cubic perovskite CsCaCl3 (Pm-3m) was studied in PBE+D3, where its ν_VRH equals 0.255, its polycrystalline longitudinal elastic wave velocity vl equals 4.174 km s⁻¹, its polycrystalline shear wave velocity equals 2.393 km s⁻¹ and its Debye characteristic temperature from elastic data equals 249.4 K. Within MACE-MPA-0 (machine-learned potential), monoclinic In2PAs (Cm) (-1% uniaxial deformation along [100]) is found to have a mean atomic volume of 28.0 Å3/atom. 2H-SiGe was studied in DFT-PBEsol, where its calculated energy band gap equals 0.35 eV. Measurements on Si0.5Ge0.5 (alloy, amorphous) find an optical gap of 1.45 eV (film, hydrogenated a-Si,Ge:H, about 50 at.% Ge, glow discharge, Tauc plot). Within DFT (r2SCAN), rock-salt niobium carbide (pressure: 4.5 GPa) is found to have a mean atomic volume of 11.1 Å3/atom. As measured, NbC (Fm-3m) at ambient pressure has a volume of 11.16 Å³/atom (diffraction). tetragonal Rb2Mg2SbBi (P4mm) (ε = +2% along [001], all other strain components zero) was studied in DFT-PBE (remark: without LO-TO splitting), where its maximum zone-center phonon frequency (no LO-TO splitting) equals 242 cm-1. Within GW (G₀W₀@PBE), CsCl-type cesium bromide (Pm-3m) is found to have a calculated energy band gap of 6.50 eV. Measurements on CsBr (Pm-3m) find a band gap of 7.3 eV (CsCl type, mostly low-temperature values). Within rigid-ion Morse (force field), TiSi2O6 (C2/c) is found to have a mean atomic volume of 11.5 Å3/atom. An ultrathin sheet of Si3H (biaxially strained in plane by +2%) was studied in hybrid DFT (HSE06), where its IP equals 5.16 eV. Within hybrid DFT (HSE06), orthorhombic TaScBa2O6 (Pmm2) is found to have a calculated energy band gap of 2.47 eV. Measurements on TaScBa2O6 (Fm-3m) find a band gap of 4.66 eV (powder, diffuse reflectance). Within DFT (LDA), tetragonal Ti2LaKO6 (P4/mmm) (biaxially strained by +3% in the (100) plane) is found to have a c-axis length of 7.980 Å, a mass per unit volume of 5.127 g cm⁻³, an avg. NN distance rNN of 2.097 Å, a shortest K–neighbor distance in the first coordination shell of 2.741 Å, a largest K–ligand distance in the first coordination shell of 2.937 Å and an ε⊥ (normal to the (100) plane) of -1.797 %. Within PET-OMAD-S (machine-learned potential), YAlO3 (Imma) (-2.25% uniaxial strain along [100]) is found to have an energy difference ΔE with respect to the unstrained lattice of 5.455 meV per atom and a uniaxial stress (tension positive) of -7.817 GPa. Within PET-OMat-S (machine-learned potential), orthorhombic Ni2FeMn (Pmmm) is found to have a frequency of the lowest Γ-point optical mode (negative values denote imaginary frequencies) of 144.4 cm-1.